Calculated properties

Task: estimate the PBEsol+SOC result for Ba2O6PrRu (space group P4/mmm).
Answer: density of states within about 0.2 eV of the Fermi level 0.605 states/eV per atom, largest spin moment on one atom 1.124 μB and largest orbital moment on one atom, in size 0.540 μB
Experimentally, Ba2O6PrRu (P21/c) has an ordered moment of 2.2 μB (powder, for Pr, 7 K, neutron diffraction).

Task: estimate the HSE06 hybrid DFT result for CdSiCl6 (space group R-3).
Answer: density 3.235 g/cm³, mean distance to the nearest neighbour 2.272 Å, lattice constant a 6.148 Å, lattice constant c 16.61 Å and mean distance from the Si site to its 6 nearest neighbours 2.214 Å

Q: What does MACE-MPA-0 (machine-learned potential) give for Cu3La2PtY2 (space group Cm)?
A: The shear modulus (Hill average) is 16.55 GPa, the Young's modulus (Hill average) is 45.01 GPa, the highest zone-centre vibration of the computed cell is 144.8 cm⁻¹, the energy relative to the Pmm2 order with 75% unlike pairs is 1.487 meV/atom, the Poisson's ratio (Hill average) is 0.360 and the longitudinal speed of sound in a polycrystal is 3.200 km/s.

Task: estimate the GAM result for Cu3N (space group Pm-3m).
Answer: volume 15.1 Å³ per atom
Measurements on it find a volume of 13.87 Å³/atom (diffraction).

Q: What does HISS give for As3Cl3S2Se (space group P1) (53% unlike-species pairs, P1 ordering) (remark: doubtful: it includes the strain energy of another functional's geometry)?
A: The energy relative to the R3 order is -41.94 meV/atom.

Task: estimate the SOGGA11 result for CoC4N2H4Br2 (space group Cmmm) (at the lattice parameters of CoC4N2H4Cl2).
Answer: net moment 0.08 μB per atom

Q: What does M06-HF give for Hg3Te5Zn2 (space group Cm)?
A: The computed smallest direct gap is 5.467 eV.

Q: What does PET-OMat-S (machine-learned potential) give for CdZn4Se4Te (space group R3m)?
A: The volume is 25.9 Å³ per atom.

Task: estimate the HSEsol result for tetragonal rutile O2Sn.
Answer: computed smallest direct gap 2.627 eV
As measured, O2Sn (P42/mnm) has a band gap of 3.6 eV (300 K, optical).

Q: What does optPBE-vdW give for AgIn3Zr4 (space group P4/mmm)?
A: The volume is 21.8 Å³ per atom.

Q: What does PET-OMAD-S (machine-learned potential) give for Ti6C (space group P-31m)?
A: The volume is 15.2 Å³ per atom.

Q: What does SOGGA give for Co4Ni5 (space group I4/mmm)?
A: The net moment is 1.07 μB per atom.

Q: What does OFR2 give for MoRhCo6 (space group P4/mmm)?
A: The net moment is 0.86 μB per atom.

Q: What does HSE06 hybrid DFT give for UAu2 (space group Cmmm)?
A: The density of states within about 0.4 eV of the Fermi level is 0.440 states/eV per atom and the largest spin moment on one atom is 2.341 μB.
In experiments on UAu2 (P6/mmm), the ordered moment is 1 μB (for U, 2 K, magnetometry and neutron diffraction).

Task: estimate the r2SCAN meta-GGA result for Ge8Pd3Pt3 (space group P2/m) (0% unlike-species pairs, P2/m ordering).
Answer: volume 17.5 Å³ per atom

Q: What does DFT (PBEsol) give for TiP-type HfAs (space group P63/mmc)?
A: The energy of formation is -1.05 eV per atom.

Q: What does r2SCAN meta-GGA give for Ag3Al4Mg2Pd (space group P1) (+0.8% [100] uniaxial strain)?
A: The volume is 17.1 Å³ per atom.

Q: What does MACE-MPA-0 (machine-learned potential) give for B3Mn5 (space group I4/mcm)?
A: The volume is 8.7 Å³ per atom.

Task: estimate the HSE06 hybrid DFT result for Ga2GeO6Si (space group P31m) (at 3 GPa).
Answer: lattice constant a 4.882 Å, lattice constant c 5.703 Å, density 4.742 g/cm³, mean distance to the nearest neighbour 1.759 Å, shortest distance from O to its first shell of neighbours 1.639 Å and longest distance from O to its first shell of neighbours 1.935 Å

Q: What does rev-vdW-DF2 give for Au3InSn3 (space group R-3) (remark: doubtful: it includes the strain energy of another functional's geometry)?
A: The energy of formation is -0.10 eV per atom.

Q: What does DFT-LDA give for Co4Fe5Pt (space group P4/mmm) (+3.6% [001] uniaxial strain)?
A: The computed band gap is 0.00 eV.

Task: estimate the DFT (PBEsol) result for MgWO4 (space group I41/a).
Answer: density 6.970 g/cm³, mean distance to the nearest neighbour 1.879 Å, lattice constant a 4.951 Å, lattice constant c 10.58 Å and mean distance from the Mg site to its 8 nearest neighbours 2.243 Å
Measurements on MgWO4 (P2/c) find a density of 6.89 g/cm³.

Q: What does DFT (PBEsol) give for AgGa3PdRhY3 (space group P-6) (-0.75% [11-20] uniaxial strain)?
A: The volume is 19.3 Å³ per atom.

Task: estimate the r2SCAN meta-GGA result for NiSi4TiW2 (space group Pm) (-1.2% [010] uniaxial strain).
Answer: density of states within about 0.2 eV of the Fermi level 0.605 states/eV per atom

Q: What does r2SCAN meta-GGA give for CrCuTe2 (space group R-3m) (at 2 GPa)?
A: The net moment is 0.75 μB per atom.

Task: estimate the r2SCANh result for Al8P4As3Sb (space group P3m1).
Answer: computed smallest direct gap 1.399 eV

Task: estimate the r2SCAN0 result for Ga2MgO6Si (space group R3).
Answer: computed smallest direct gap 6.961 eV and median energy of the optical transitions 14.89 eV

Task: estimate the r2SCAN meta-GGA result for Fe3Nb2Ni (space group R-3m) (magnetic configuration: parallel).
Answer: density of states within about 0.2 eV of the Fermi level 1.047 states/eV per atom, spin polarisation near the Fermi level -7.80 % and largest spin moment on one atom 1.983 μB

Q: What does HSE06 hybrid DFT give for Co6Hf2Sc3Ta (space group Cmmm)?
A: The energy of formation is -0.51 eV per atom.

Q: What does GW (G0W0@r2SCAN) give for PdTeO3 (space group P21/m) (+1% biaxial strain in the (001) plane)?
A: The computed band gap is 1.91 eV.

Task: estimate the HSE06 hybrid DFT result for Be2Si2NAs3 (space group C2).
Answer: onset of strong absorption (10 per μm) 2.982 eV, reflectance at 589 nm 28.33 %, refractive index at 589 nm 3.276, extinction coefficient at 589 nm 0.033, refractive index at 193 nm 2.425 and extinction coefficient at 193 nm 2.611

Task: estimate the r2SCAN+D3(BJ) result for ClI5Zr2 (space group Amm2).
Answer: bulk modulus 12 GPa